Simulation summary

2H-WSe₂, P = 0.5 GPa
functional: PBEsol0
calculated smallest direct gap: 2.892 eV
measured: WSe2 (P63/mmc) at ambient pressure: smallest direct gap 1.62 eV (300 K, piezoreflectance)

Fe5PtNi4 [P4/mmm]
functional: DFT-r2SCAN
net magnetic moment: 1.77 μB per atom

cubic FeCoMn₂ [Fm3̄m, #225]
functional: DFT-PBEsol
volume: 10.9 Å³ per atom

rock-salt InN [Fm3̄m, #225]
functional: PET-OMat-S (machine-learned potential)
bulk modulus: 150 GPa
measured: bulk modulus 163 GPa (rock-salt, high-pressure phase, zero-pressure value, energy-dispersive XRD)

W3MoTe8 [Pm]
functional: DFT (LDA)
density of states within about 0.4 eV of the Fermi level: 0.324 states/eV per atom

γ-Ni, in the ferromagnetic phase
functional: DFT-PBE
net magnetic moment: 0.63 μB per atom
measured: Ni (Fm-3m): saturation moment per atom 0.6 μB (bulk value)

trigonal MgCdHgSe₃ [P3m1, #156]
functional: PET-MAD-S 1.6 (machine-learned potential)
elastic constant C44: 13.91 GPa
Poisson's ratio (Hill average): 0.354
longitudinal speed of sound in a polycrystal: 3.484 km/s
transverse speed of sound in a polycrystal: 1.656 km/s
elastic Debye temperature: 181.9 K

SrPtAs [P63/mmc], -1.2% uniaxial strain along [1-100]
functional: DFT-PBE
volume: 24.2 Å³ per atom

Li6Se2ClI [P4/mmm]
functional: DFT-PBE
lowest optical phonon at the zone centre (negative if imaginary): -137.4 cm⁻¹

AlN [F-43m], at 3 GPa
functional: DFT-PBEsol
volume: 10.4 Å³ per atom
measured: AlN (P63mc) at ambient pressure: volume 10.43 Å³/atom (diffraction)

Hf2N2FBr, sheet
functional: DFT-PBE
calculated smallest direct gap: 2.472 eV

rock-salt TaC [Fm3̄m, #225]
functional: PET-OMAD-S (machine-learned potential)
remark: without LO-TO splitting
highest zone-center phonon frequency: 567 cm⁻¹